Computed values

| Crystal | Space group | observed | Functional | Remark | Net magnetic moment [μB/atom] |
|---|---|---|---|---|---|
| La2BeB2O7 | P-421m | - | HSE06 hybrid DFT | - | 0.00 |
| Ba6Gd2Te3O18 | R-3m | - | r2SCAN meta-GGA | the magnetic order is undecided | 0.00 |
| orthorhombic TiAlScO5 | Amm2, #38 | - | r2SCAN meta-GGA | - | 0.00 |
| trigonal ZrSc2N2 | P-3m1, #164 | - | r²SCAN+D4 | - | 0.00 |
| TaAs4O8F | P4mm | - | HSE06 hybrid DFT | - | 0.00 |
| trigonal Ga2Cu3Sc | P-3m1, #164 | - | r2SCAN meta-GGA | - | 0.00 |
| CaSnSe2 | P4/mmm | - | HSE06 hybrid DFT | - | 0.00 |
| rhombohedral Sc7LuO4 | R3m, #160 | - | r2SCAN meta-GGA | - | 0.00 |
| Ti3N2S2 | P-3m1 | - | r2SCAN meta-GGA | - | 0.00 |
| post-perovskite IrCaO3 | - | saturation moment per atom = 0.008 μB (polycrystal, 5 K, SQUID magnetometry) | r2SCAN meta-GGA | the magnetic order is undecided | 0.00 |
| rhombohedral SnGeTeS | R3m, #160 | - | r²SCAN+rVV10 | - | 0.00 |
| monoclinic Ti3Zn2O8 | C2/m, #12 | - | r²SCANh | - | 0.00 |
| rhombohedral Al5Nb | R-3c, #167 | - | r2SCAN meta-GGA | - | 0.00 |
| rhombohedral HBO2 | R-3m, #166 | - | r²SCAN+U | - | 0.00 |
| monoclinic Ti2BaO3F4 | C2/m, #12 | - | r²SCANh | - | 0.00 |
| orthorhombic Na2KPO4 | Pna2_1, #33 | - | DFT (PBEsol) | - | 0.00 |
| cubic Hf3MgCN3 | Pm-3m, #221 | - | r2SCAN meta-GGA | - | 0.00 |
| rhombohedral Bi2Mg2Li4KSb | R3m, #160 | - | HSE06+D3 | - | 0.00 |
| Dy8CP6 | Fm-3m | - | r2SCAN meta-GGA | 4f moments left out | 0.07 |
| Bi13O20 | I23 | - | r2SCAN meta-GGA | the magnetic order is undecided | 0.03 |
| thortveitite-type Mg2As2O7 | - | - | HSE06 hybrid DFT | - | 0.00 |
| triclinic C29H4 | P-1, #2 | - | r2SCAN meta-GGA | - | 0.00 |
| chalcopyrite InAgS2 | - | - | r²SCAN+rVV10 | - | 0.00 |
| orthorhombic GaFeMn2 | Imm2, #44 | GaFeMn2 (tetragonal Heusler (D0_22-type), I4/mmm): saturation moment per atom = 0.1775 μB (5 K, magnetometry) | r2SCAN meta-GGA | - | 0.00 |
| tetragonal AlGaAuCuTe4 | I-4, #82 | - | HSE06 hybrid DFT | - | 0.00 |
| orthorhombic Nb4PTe4 | Pbam, #55 | - | r²SCAN+rVV10 | - | 0.00 |
| Zr3TiSbTe3 | P-6m2 | - | r2SCAN meta-GGA | - | 0.00 |
| hexagonal BeHfSi | P6_3/mmc, #194 | - | r²SCAN+rVV10 | - | 0.00 |
| cubic GeSi2N4 | Fd-3m, #227 | - | r2SCAN meta-GGA | - | 0.00 |
| rhombohedral PdSi12As6 | R-3, #148 | - | r2SCAN meta-GGA | - | 0.00 |
| rhombohedral Ti7ZrHg6Ba2O24 | R3, #146 | - | r²SCANh | - | 0.00 |
| tetragonal AlGaN2 | I-42d, #122 | - | r2SCAN meta-GGA | - | 0.00 |